Simulation summary

At the DFT-PBEsol level, K₂ZnO₂ [Ibam, No. 72] shows a calculated energy band gap of 2.11 eV.

At the DFT-PBEsol level, ZnSnO₂ [I4mm, No. 107] (remark: doubtful) shows a total (electronic + ionic) dielectric constant of 11.1.

At the rVV10 level, MoSn3S7Se [P3m1] shows a cell volume per atom of 22.7 Å³/atom.

At the WC level, NiCo₂Al₃ [P4/mmm, No. 123] shows a cell volume per atom of 11.5 Å³/atom.

At the DFT-HSE06 level, Ag2ZnGeS3Se [Cm] shows a lowest zone-center optical phonon frequency (negative if imaginary) of 48.36 1/cm.

At the DFT-PBEsol level, NbWAl [Imma, No. 74] shows a cell volume per atom of 16.3 Å³/atom.

According to DFT-r2SCAN, Sc₂CrN₃ [I4/mmm, No. 139] (same cell size and shape as Sc₂TiN₃) has a magnetic moment of 0.50 Bohr magnetons per atom.

According to DFT-PBEsol, Sr₄S₃Se [Pm3̄m, No. 221] has a harmonic average of the effective mass of holes over crystal directions of 0.465 m₀, a Hill-averaged shear modulus GH of 33.12 GPa, an E_VRH of 81.70 GPa, an elastic stiffness c11 of 118.3 GPa and an elastic stiffness c12 of 17.44 GPa.

At the r²SCAN+SOC level, BaRhSnGe₂ [I4mm, No. 107] shows a cell volume per atom of 23.0 Å³/atom.

At the rVV10 level, GeSnS₂ [Amm2, No. 38] shows a cell volume per atom of 23.4 Å³/atom.

When GaPO4 (P3121) is measured, the band gap is 7.1 eV. At the SG4 level, gallium orthophosphate [I4̄, No. 82] shows a calculated energy band gap of 4.93 eV.

At the AM05 level, PbMgSnTe3 [Imm2] shows a heat of formation of -0.48 eV atom⁻¹.

According to PBEsol+DMFT, LaPtNiZn [R3m, No. 160] has a largest screened d-shell local moment in the paramagnetic phase of 0.062 μ_B, a maximum instantaneous local moment of a d shell of 0.961 μ_B and a mass enhancement m*/m of 1.171.

At the EAM (force field) level, Zr₂TiAu [P4/mmm, No. 123] shows a lowest zone-center optical phonon frequency (negative if imaginary) of 69.86 1/cm.

According to GFN1-xTB (tight binding), rocksalt indium(III) nitride [Fm3̄m, No. 225] (+3% [110] uniaxial strain, lateral dimensions fixed) has a lowest zone-center optical phonon frequency (negative if imaginary) of 224.3 1/cm.

According to DFT-PBEsol, Mn2GaSi [Cmmm] has a magnetic moment of 0.97 Bohr magnetons per atom.